Simulation summary

chalcopyrite CuInSe2 in I-42d by PET-OMAD-S (machine-learned potential) => directionally averaged lattice thermal conductivity κ<sub>L</sub> at 300 K 5.642 W/m·K, lattice thermal conductivity perpendicular to the c axis at 300 K 5.576 W/m·K, lattice thermal conductivity parallel to c (300 K) 5.775 W/m·K, κ<sub>l</sub>,avg (300 K, no isotope scattering) 5.678 W/m·K; vs measured: thermal conductivity 3.7 W/(m K) (298 K), thermal conductivity 0.086 W/(cm K) (chalcopyrite)
KMgSb in No. 129 by PBEsol => directionally averaged lattice thermal conductivity κ<sub>L</sub> at 300 K 3.262 W/m·K, lattice thermal conductivity perpendicular to the c axis at 300 K 4.185 W/m·K, lattice thermal conductivity parallel to c (300 K) 1.416 W/m·K, κ<sub>l</sub>,avg (300 K, no isotope scattering) 3.325 W/m·K
8H-SiC, external pressure of 5 GPa by PET-OMat-S (machine-learned potential) => directionally averaged lattice thermal conductivity κ<sub>L</sub> at 300 K 365.1 W/m·K, lattice thermal conductivity perpendicular to the c axis at 300 K 416.6 W/m·K, lattice thermal conductivity parallel to c (300 K) 262.2 W/m·K, κ<sub>l</sub>,avg (300 K, no isotope scattering) 413.6 W/m·K; vs measured: SiC (6H, P63mc): thermal conductivity 4.9 W/(cm K) (293 K, doping 1e17 cm-3); SiC (6H, P63mc) at ambient pressure: thermal conductivity 490 W/(m K) (single crystal, in the basal plane, 300 K, high purity), thermal conductivity 273 W/(m K) (single crystal, along c, 300 K, semi-insulating)
KYS<sub>2</sub> in No. 160 by PET-OMAD-S (machine-learned potential) => directionally averaged lattice thermal conductivity κ<sub>L</sub> at 300 K 3.708 W/m·K, lattice thermal conductivity perpendicular to the c axis at 300 K 4.610 W/m·K, lattice thermal conductivity parallel to c (300 K) 1.905 W/m·K, κ<sub>l</sub>,avg (300 K, no isotope scattering) 3.731 W/m·K
3R-WS2 in R3m, at 1 GPa by PET-OMat-S+D3(BJ) (machine-learned potential) => directionally averaged lattice thermal conductivity κ<sub>L</sub> at 300 K 126.4 W/m·K, lattice thermal conductivity perpendicular to the c axis at 300 K 187.7 W/m·K, lattice thermal conductivity parallel to c (300 K) 3.738 W/m·K, κ<sub>l</sub>,avg (300 K, no isotope scattering) 174.6 W/m·K; vs measured: WS2 (P63/mmc) at ambient pressure: thermal conductivity 53 W/(m K) (bilayer), thermal conductivity 124 W/(m K) (in the basal plane, 295 K), thermal conductivity 2.9 W/(m K) (along c, 295 K, frequency-domain thermoreflectance)
FeSeS in Pmn21, +2.25% shear strain between [010] and [001] by PET-OMat-S (machine-learned potential) => directionally averaged lattice thermal conductivity κ<sub>L</sub> at 300 K 23.26 W/m·K, κ<sub>l</sub>,avg (300 K, no isotope scattering) 25.74 W/m·K
zircon-type LuPO4 in I41/amd, at 8 GPa by PET-MAD-S 1.6+D3(BJ) (machine-learned potential) => directionally averaged lattice thermal conductivity κ<sub>L</sub> at 300 K 14.30 W/m·K, lattice thermal conductivity perpendicular to the c axis at 300 K 13.38 W/m·K, lattice thermal conductivity parallel to c (300 K) 16.15 W/m·K, κ<sub>l</sub>,avg (300 K, no isotope scattering) 14.31 W/m·K; vs measured: LuPO4 (I41/amd) at ambient pressure: thermal conductivity 11.97 W/(m K) (polycrystal, 98% dense, 293 K, from thermal diffusivity and specific heat)
ZrGeO4 in I41/a by PET-OMat-S+D3(BJ) (machine-learned potential) => directionally averaged lattice thermal conductivity κ<sub>L</sub> at 300 K 11.16 W/m·K, lattice thermal conductivity perpendicular to the c axis at 300 K 12.82 W/m·K, lattice thermal conductivity parallel to c (300 K) 7.828 W/m·K, κ<sub>l</sub>,avg (300 K, no isotope scattering) 11.38 W/m·K